compound & symmetry & system & method & remark & top zone-centre optical mode [cm⁻¹] & measured \\
\hline
Pd2NiSn & Pmmn & - & SevenNet-0 (machine-learned potential) & without LO-TO splitting & 194 & - \\
α-tin monoxide & - & +1.6% biaxial strain in (001), no Poisson relaxation & revPBE+D3(BJ) & without LO-TO splitting & 506 & - \\
GaYBN3 & P3m1 & - & SevenNet-l3i5 (machine-learned potential) & without LO-TO splitting & 1048 & - \\
GaInTe2 & P-3m1, No. 164 & - & PBE+D3(BJ) & without LO-TO splitting & 244 & - \\
indium monosulfide (InS) & C2/m, No. 12 & (001) in-plane biaxial strain of +0.5% & PBE+D3(BJ) & without LO-TO splitting & 288 & unstrained InS (Pnnm): highest zone-centre phonon 317.6 cm⁻¹ (single crystal, 300 K, Raman scattering) \\
PZT 50/50 (Pb2ZrTiO6) & Pmm2, No. 25 & space group Pmm2 prior to optimization & MACE-MPA-0 (machine-learned potential) & without LO-TO splitting & 739 & - \\
rock-salt lead telluride & Fm-3m, No. 225 & - & DFT-PBE & without LO-TO splitting & 36 & highest zone-centre phonon 31.69 cm⁻¹ (300 K, zone-centre TO phonon) \\
SiGe & P-6m2, No. 187 & -0.8% axial strain in the [11-20] direction & DFT-PBE & without LO-TO splitting & 474 & Si0.5Ge0.5 (diamond-type random alloy, Fd-3m): highest zone-centre phonon 490 cm⁻¹ (film, 300 K, Raman scattering) \\
ZrTiO4 & P-4m2 & at 6 GPa & DFT-PBEsol & without LO-TO splitting & 695 & ZrTiO4 (zirconium titanate, Zr/Ti disordered, Pbcn) at ambient pressure: highest zone-centre phonon 790 cm⁻¹ (powder, Raman spectroscopy) \\
MoWSe4 & - & 2D sheet, under an in-plane biaxial strain of +2% & GFN1-xTB (tight binding) & without LO-TO splitting & 300 & - \\
MoS2 & - & sheet, +0.5% uniaxial strain along a shortest lattice vector & DFT-PBE & without LO-TO splitting & 458 & - \\
W2Ti & Fmmm, No. 69 & - & EAM (force field) & without LO-TO splitting & 266 & - \\
GaMgTe2I & P2/m, No. 10 & - & PET-OMAD-S (machine-learned potential) & without LO-TO splitting & 253 & - \\
Ni2LuGe2 & I4/mmm, No. 139 & - & DFT-r2SCAN & without LO-TO splitting & 268 & - \\
W5Ti2 & Fmmm, No. 69 & - & PET-MAD-S 1.6 (machine-learned potential) & without LO-TO splitting & 221 & - \\
Hg4S2SeTe & R3m & - & PET-OMAD-S (machine-learned potential) & without LO-TO splitting & 273 & - \\
GaIn3N4 & Pm, No. 6 & - & DFT-PBE & without LO-TO splitting & 584 & - \\
CGeSi4 & Imm2, No. 44 & - & PET-MAD-S 1.6 (machine-learned potential) & without LO-TO splitting & 615 & - \\
platinum disulfide (PtS2) & - & 2D sheet & DFT-PBE & without LO-TO splitting & 325 & - \\
CsCl-type FeTi & - & (001) in-plane biaxial strain of +3.6% & DFT-r2SCAN & without LO-TO splitting & 235 & - \\
boron subphosphide (B6P) & R-3m, No. 166 & at 3 gigapascals & AM05 & without LO-TO splitting & 1078 & - \\
ScKO2 & R-3m, No. 166 & - & PET-MAD-S 1.6 (machine-learned potential) & without LO-TO splitting & 517 & - \\
Ni3Pd & Cmmm, No. 65 & - & PW91 & without LO-TO splitting & 271 & - \\
Ga4Se3S & P3m1, No. 156 & - & PBEsol+D3(BJ) & without LO-TO splitting & 342 & Ga4Se3S (alloy, P-6m2): highest zone-centre phonon 324.9 cm⁻¹ (300 K, Raman scattering) \\